First-principles data

We ran TASK on ordered AgZnAl<sub>0.5</sub>In<sub>0.5</sub>Se<sub>3</sub> [P1, triclinic] and found that its theoretical bandgap is 1.42 eV.
When CoPt [Pmma, orthorhombic] is calculated with DFT-r2SCAN (remark: not the ground state), the DOS near E<sub>F</sub> (about ±0.4 eV) is 0.834 states/eV per atom, the largest normal-mode wavenumber at the simulation cell's Brillouin-zone center is 239.1 cm⁻¹ and the largest local spin magnetic moment μ<sub>spin</sub> is 2.199 Bohr magnetons. In experiments on CoPt (CuAuI type, P4/mmm), the ordered moment is 1.6 μB (for Co, atomically ordered).
When ordered PbSnSe<sub>0.5</sub>Te<sub>1.5</sub> [R3m, rhombohedral] (+0.5% isotropic strain within the (0001) plane) is calculated with DFT-r2SCAN (remark: doubtful: the cells may differ in a second way, such as a distortion that only some of them made, so their differences needn't come from the stated change), the theoretical minimum vertical band gap is 0.510 eV.
When AgZnGa6 [P4/mmm] (on the lattice of MgZnGa6) is calculated with r2SCAN+D3(BJ), the DOS near E<sub>F</sub> (about ±0.2 eV) is 0.349 states/eV per atom.
When RbScGeBr<sub>6</sub> [P312, trigonal] is calculated with DFT (LDA) (remark: doubtful: it includes the strain energy of another functional's geometry), the ΔE<sub>f</sub> is -1.63 eV atom⁻¹.
When orthorhombic SiS<sub>2</sub> [Ibam, orthorhombic] (-1.5% [100] uniaxial strain) is calculated with rev-vdW-DF2 (remark: without LO-TO splitting), the highest-frequency Γ mode without LO–TO splitting is 600 cm⁻¹. In the lab, unstrained SiS2 (bulk chain structure of edge-sharing tetrahedra, Ibam) shows a highest zone-centre phonon of 630 cm⁻¹ (Raman).
When SrZrSeO<sub>6</sub> [P312, trigonal] is calculated with evGW0@r2SCAN, the theoretical bandgap is 4.60 eV.
We ran r2SCAN+D4 on HgNO<sub>2</sub> [P2<sub>1</sub>/c, monoclinic] (under 6 GPa pressure) and found that its volume is 13.0 Å3/atom.